DFT results

Formula, Space group, Case, Functional, Remark, CBM depth below vacuum [eV], experimental value
Ta4PtPdS4Se8, -, nanosheet, HSE06, "doubtful: the step to a band edge, which was taken from another method's bands, may not hold here", 5.43, -
CaMg2Cl6, -, nanosheet, GGA-PBEsol, -, 2.71, -
t-hafnium dioxide(100) surface, -, 5.4 Å thick layer, LDA, -, 2.43, HfO2 (phase not stated): electron affinity = 2.7 eV
HgCd3S2Se2(010) surface, Cm, 10.8 Å thick layer, GGA-PBE, -, 4.52, -
GaInS2, -, "Ge-on-Ga substitution (Ge_Ga) in a sheet, x_Ge = 11.1%", HSE06, doubtful, 4.81, -
Sn2S3Se, P21/m, "sheet, 2 layers", r2SCAN+D3(BJ), -, 5.19, -
Hg2SeTe(11-20) surface, R3m, 11.2 Å thick layer, GGA-PBEsol, -, 4.72, -
BiSb3Te6, Cm, "nanosheet, 2 ML", HSE06, -, 4.22, -
zinc-blende ZnS(110) surface, -, 7.7 Å thick layer, HSE06@PBE, -, 3.41, "electron affinity = 3.8 eV ((110) face, photoemission ionisation energy minus band gap)"
RbCsI2, -, "slab model of the (11-20) surface, ~11 Å slab cut parallel to {110} of the cubic parent structure, with Na occupying the outermost Rb sites", GGA-PBE, -, 2.03, -
SnHf2S6, -, nanosheet, HSE06, -, 5.19, -
wurtzite aluminium arsenide(11-20) surface, P63mc, 4.0 Å thick layer, GGA-PBEsol, -, 3.78, "AlAs (zincblende, F-43m): electron affinity = 3.5 eV (298 K)"
AgHF2, R-3m, "(10-10) surface, 8.9 Å film", PBE+D4, -, 5.50, -
Al2GeSiO7(010) surface, Cm, 7.9 Å thick layer, GGA-PBE, -, 4.51, -
ZrHf2S6, P-31m, "nanosheet, 4 ML", HSE06@PBE, -, 4.92, -
InScYN3(110) surface, I4mm, 9.5 Å thick layer, revTPSS, -, 2.90, -